Simulation summary

Task: estimate the LDA result for tetragonal FeCo<sub>5</sub>Al<sub>4</sub> (P4/mmm, No. 123).
Answer: net magnetic moment μ 0.5 Bohr magnetons per atom

Task: estimate the PBEsol+DMFT result for hexagonal V<sub>2</sub>CO (P6<sub>3</sub>/mmc, No. 194) (+1.2% shear strain between [0001] and [1-100]).
Answer: calculated band gap E<sub>g</sub> 0.0 eV

Q: What does revM11 give for cubic Ba<sub>2</sub>AsTaO<sub>6</sub> (Fm-3m, No. 225)?
A: The calculated direct band gap is 8.566 eV and the median energy of optical transitions is 13.82 eV.

Q: What does PET-OMat-S (machine-learned potential) give for tetragonal Pb<sub>3</sub>Fe<sub>2</sub>O<sub>4</sub>Cl<sub>2</sub> (I4/mmm, No. 139)?
A: The compression modulus is 50 GPa.

Q: What does r2SCAN give for triclinic MgMn<sub>2</sub>NbO<sub>6</sub> (P1, No. 1)?
A: The compression modulus is 157 GPa.

Task: estimate the MACE-MPA-0 (machine-learned potential) result for TaCoRu (P63/mmc).
Answer: G<sub>Hill</sub> 123.1 GPa, Young's modulus (Voigt–Reuss–Hill average) 324.7 GPa, ν<sub>VRH</sub> 0.319, polycrystalline longitudinal elastic wave velocity v<sub>l</sub> 5.875 km/s, aggregate shear-wave velocity V<sub>S</sub> 3.029 km/s and elastic Debye temperature θ<sub>D</sub> 418.3 K

Task: estimate the PET-OMAD-S (machine-learned potential) result for tetragonal Mg<sub>4</sub>S<sub>2</sub>SeTe (P-4m2, No. 115).
Answer: G<sub>Hill</sub> 14.06 GPa, Young's modulus (Voigt–Reuss–Hill average) 38.37 GPa, elastic tensor component C<sub>11</sub> 72.70 GPa, elastic tensor component C<sub>12</sub> 30.16 GPa, elastic tensor component C<sub>13</sub> 41.78 GPa and elastic tensor component C<sub>33</sub> 54.11 GPa

Q: What does r2SCAN give for tetragonal Y<sub>2</sub>Pd<sub>3</sub>ZnSi<sub>4</sub> (P-4m2, No. 115)?
A: The compression modulus is 133 GPa.

Task: estimate the PBEsol result for Pd2NiSn4 (R-3m).
Answer: heat of formation -0.4 eV per atom

Task: estimate the PET-OMat-S (machine-learned potential) result for tetragonal ordered Hg<sub>0.6</sub>Zn<sub>0.4</sub>S (I-4m2, No. 119) (+0.5% uniaxial strain along [001]).
Answer: strain energy per atom 0.067 meV/atom and uniaxial stress (tension positive) 0.179 GPa

Q: What does PBEsol give for monoclinic Y<sub>6</sub>CSb<sub>2</sub>S<sub>3</sub> (C2/m, No. 12)?
A: The D(E) averaged from about 0.4 eV below to about 0.4 eV above E<sub>F</sub> is 0.308 states/eV per atom.

Q: What does HSE06+D3(BJ) give for borazine (BNH<sub>2</sub>) (at 2 GPa)?
A: The electron effective mass is 1.29 m0.

Q: What does PBEsol give for CuCN2 (R-3m) (-4.5% uniaxial strain along [0001], other dimensions held)?
A: The D(E) averaged from about 0.2 eV below to about 0.2 eV above E<sub>F</sub> is 0.458 states/eV per atom, the mean carrier speed at the Fermi energy is 4.123 10⁵ m/s, the strain energy per atom is 26.73 meV/atom and the uniaxial stress (tension positive) is -19.66 GPa.

Task: estimate the r2SCAN result for Sr2ZrBiO6 (P21/c) (-0.75% uniaxial strain along [010]).
Answer: a-axis lattice constant 5.898 angstrom, unit-cell parameter b 5.955 angstrom, lattice constant c 10.24 angstrom, ρ<sub>calc</sub> 6.447 g/cm^3, average nearest-neighbor distance 2.194 angstrom and min. Sr–1NN distance 2.510 angstrom

Task: estimate the HSE06 result for hexagonal Sr<sub>3</sub>PtIn<sub>3</sub>Sn<sub>2</sub> (P-62m, No. 189).
Answer: calculated band gap E<sub>g</sub> 0.0 eV

Q: What does PBEsol give for Cd5Zn2Se2Te5 (R3m) (remark: doubtful: the gap is so narrow that the bands may be inverted)?
A: The electron effective mass is 0.05 m0.

Q: What does optPBE-vdW give for orthorhombic nickel selenate (Cmcm, No. 63) (remark: not the ground state)?
A: The net magnetic moment μ is 0.3 Bohr magnetons per atom.

Q: What does r²SCAN+D3(BJ) give for monoclinic C<sub>4</sub>Cl<sub>6</sub>Ge<sub>2</sub>O<sub>4</sub>Ru (P2<sub>1</sub>/c, No. 14)?
A: The V/N is 22 Å^3/atom.
Experimentally, it has a volume of 22.58 Å³/atom (diffraction).

Q: What does PET-OMat-S (machine-learned potential) give for tetragonal Zr<sub>5</sub>Cu<sub>2</sub>Al (I4/mmm, No. 139)?
A: The V/N is 19 Å^3/atom.

Task: estimate the SevenNet-0+D3(BJ) (machine-learned potential) result for Bi2InGaC2O2 (P3m1).
Answer: V/N 16 Å^3/atom

Task: estimate the HSE06@PBE result for InAlS3 (P63/mmc) (+2% biaxial strain in the (10-10) plane).
Answer: calculated band gap E<sub>g</sub> 2.0 eV

Task: estimate the MACE-MPA-0 (machine-learned potential) result for Fe8Rh3Mn2Ni3 (Amm2) (remark: without LO-TO splitting).
Answer: top zone-centre optical mode 254 cm⁻¹

Task: estimate the LDA result for trigonal Ta<sub>2</sub>VSnSe<sub>8</sub> (P3m1, No. 156) (-3% uniaxial strain along [11-20]).
Answer: net magnetic moment μ 0.1 Bohr magnetons per atom

Q: What does LDA give for tetragonal Ca<sub>2</sub>FeIr<sub>4</sub>Ge<sub>3</sub> (P-4m2, No. 115)?
A: The D(E) averaged from about 0.2 eV below to about 0.2 eV above E<sub>F</sub> is 0.600 states/eV per atom, the spin polarization around the Fermi energy is -32.70 % and the maximum local spin moment is 2.785 Bohr magnetons.